Computed values

Q: What does DFT (PBEsol) give for GaAlN₂ (R3m, no. 160) (-1% strain applied along the [11̄00] axis)?
A: The unit-cell parameter a is 3.120 Å, the lattice constant c is 15.40 Å, the D_calc is 4.754 g/cm3, the average nearest-neighbor distance is 1.902 Å, the shortest N nearest-neighbour distance is 1.888 Å and the longest center-to-vertex distance in the N coordination polyhedron is 1.957 Å.

Q: What does DFT (PBEsol) give for AlB2-type magnesium diboride (P6/mmm, no. 191) (5 GPa)?
A: The unit-cell parameter a is 3.035 Å, the lattice constant c is 3.455 Å, the D_calc is 2.767 g/cm3, the average nearest-neighbor distance is 1.988 Å, the shortest Mg nearest-neighbour distance is 2.461 Å and the longest center-to-vertex distance in the Mg coordination polyhedron is 2.461 Å.
When MgB2 (hexagonal, P6/mmm) at ambient pressure is measured, a = 3.086, c = 3.524 Å and the density is 2.57 g/cm³ (298 K).

Q: What does DFT (r2SCAN) give for Zr2InN (P63/mmc)?
A: The unit-cell parameter a is 3.292 Å, the lattice constant c is 14.90 Å, the D_calc is 7.395 g/cm3 and the average nearest-neighbor distance is 2.486 Å.
Experiment gives it a = 3.27, c = 14.83 Å (MAX phase) and a density of 7.53 g/cm³ (hexagonal, X-ray density).

Q: What does DFT (PBEsol) give for InI (Cmcm)?
A: The unit-cell parameter a is 4.744 Å, the b-axis length is 12.46 Å, the lattice constant c is 4.689 Å, the D_calc is 5.792 g/cm3, the average nearest-neighbor distance is 3.206 Å and the shortest I nearest-neighbour distance is 3.206 Å.
Experiment gives InI (Cmcm) a = 4.763, b = 12.781, c = 4.909 Å (diffraction, on the paper's own axes) and a density of 5.32 g/cm³ (orthorhombic, 298 K).

Q: What does DFT (PBEsol) give for zinc-blende InP (F-43m)?
A: The unit-cell parameter a is 5.878 Å, the D_calc is 4.769 g/cm3, the average nearest-neighbor distance is 2.545 Å and the average distance between In and its 4 nearest neighbours is 2.545 Å.
Experimentally, it has a = 5.87 Å (cubic, single crystal) and a density of 4787 kg/m³ (cubic -43m).

Q: What does DFT (r2SCAN) give for AuInSb (P4/nmm, no. 129)?
A: The unit-cell parameter a is 4.743 Å, the lattice constant c is 6.698 Å, the D_calc is 9.557 g/cm3 and the average nearest-neighbor distance is 2.888 Å.

Task: estimate the DFT (PBEsol) result for CdZn₂S₃ (I4̄m2, no. 119).
Answer: unit-cell parameter a 3.880 Å, lattice constant c 16.71 Å, D_calc 4.481 g/cm3 and average nearest-neighbor distance 2.360 Å

Q: What does DFT (PBEsol) give for HfSiC2 (P3m1) (at 4 GPa)?
A: The unit-cell parameter a is 3.334 Å, the lattice constant c is 5.267 Å, the D_calc is 7.553 g/cm3, the average nearest-neighbor distance is 1.931 Å, the shortest C nearest-neighbour distance is 1.841 Å and the longest center-to-vertex distance in the C coordination polyhedron is 2.208 Å.

Q: What does DFT (r2SCAN) give for β-cristobalite SiO2 (I-42d)?
A: The unit-cell parameter a is 4.963 Å, the lattice constant c is 7.325 Å, the D_calc is 2.212 g/cm3, the average nearest-neighbor distance is 1.613 Å, the shortest O nearest-neighbour distance is 1.613 Å and the longest center-to-vertex distance in the O coordination polyhedron is 1.613 Å.
Experimentally, it has a = 5.07, c = 7.17 Å (β-cristobalite). Experimentally, SiO2 (hexagonal quartz-like) has a density of 2.65 g/cm³.

Task: estimate the DFT (PBEsol) result for cubic boron arsenide (F4̄3m, no. 216).
Answer: unit-cell parameter a 4.778 Å, D_calc 5.221 g/cm3, average nearest-neighbor distance 2.069 Å and average distance between As and its 4 nearest neighbours 2.069 Å
When BAs (F-43m) is measured, a = 4.777 Å (cubic, 298 K) and the density is 5.22 g/cm³ (zincblende, 300 K).

Task: estimate the DFT (PBEsol) result for CuAu-ordered Ga2PAs (P-4m2) (-1% biaxial strain in the (001) plane).
Answer: unit-cell parameter a 3.883 Å, lattice constant c 5.598 Å, D_calc 4.828 g/cm3, average nearest-neighbor distance 2.378 Å, shortest As nearest-neighbour distance 2.424 Å and longest center-to-vertex distance in the As coordination polyhedron 2.424 Å

Q: What does DFT (PBEsol) give for zincblende aluminum arsenide (F4̄3m, no. 216)?
A: The unit-cell parameter a is 5.679 Å, the D_calc is 3.695 g/cm3, the average nearest-neighbor distance is 2.459 Å, the shortest Al nearest-neighbour distance is 2.459 Å and the longest center-to-vertex distance in the Al coordination polyhedron is 2.459 Å.
Experiment gives it a = 5.662 Å and a density of 3.76 g/cm³ (zincblende).

Q: What does DFT (PBEsol) give for cubic titanium dihydride?
A: The unit-cell parameter a is 4.376 Å, the D_calc is 3.955 g/cm3, the average nearest-neighbor distance is 1.895 Å and the average distance between Ti and its 8 nearest neighbours is 1.895 Å.
When TiH2 (Fm-3m) is measured, a = 4.424 Å (δ (fcc), hydrogen-saturated, H/M = 2.0, XRD) and the density is 3.75 g/cm³ (fcc).

Task: estimate the DFT (PBEsol) result for titanium trialuminide (TiAl₃) (Fmmm, no. 69).
Answer: unit-cell parameter a 5.395 Å, b-axis length 5.400 Å, lattice constant c 8.552 Å, D_calc 3.434 g/cm3, average nearest-neighbor distance 2.698 Å and average distance between Ti and its 12 nearest neighbours 2.810 Å
Experimentally, TiAl3 (I4/mmm) has a density of 3.35 g/cm³.

Task: estimate the DFT (PBEsol) result for AlB2-type yttrium diboride (P6/mmm, no. 191).
Answer: unit-cell parameter a 3.275 Å, lattice constant c 3.821 Å, D_calc 5.172 g/cm3, average nearest-neighbor distance 2.156 Å, shortest B nearest-neighbour distance 1.891 Å and longest center-to-vertex distance in the B coordination polyhedron 1.891 Å
As measured, it has a = 3.304, c = 3.846 Å (diffraction) and a density of 5.07 g/cm³ (AlB2 type, calculated from lattice constants, X-ray density).

Task: estimate the DFT (PBEsol) result for w-boron nitride (P6₃mc, no. 186).
Answer: unit-cell parameter a 2.542 Å, lattice constant c 4.204 Å, D_calc 3.502 g/cm3, average nearest-neighbor distance 1.560 Å, shortest N nearest-neighbour distance 1.560 Å and longest center-to-vertex distance in the N coordination polyhedron 1.574 Å
Experimentally, it has a = 2.553, c = 4.228 Å (wurtzite, XRD) and a density of 3.48 g/cm³ (wurtzite, 300 K).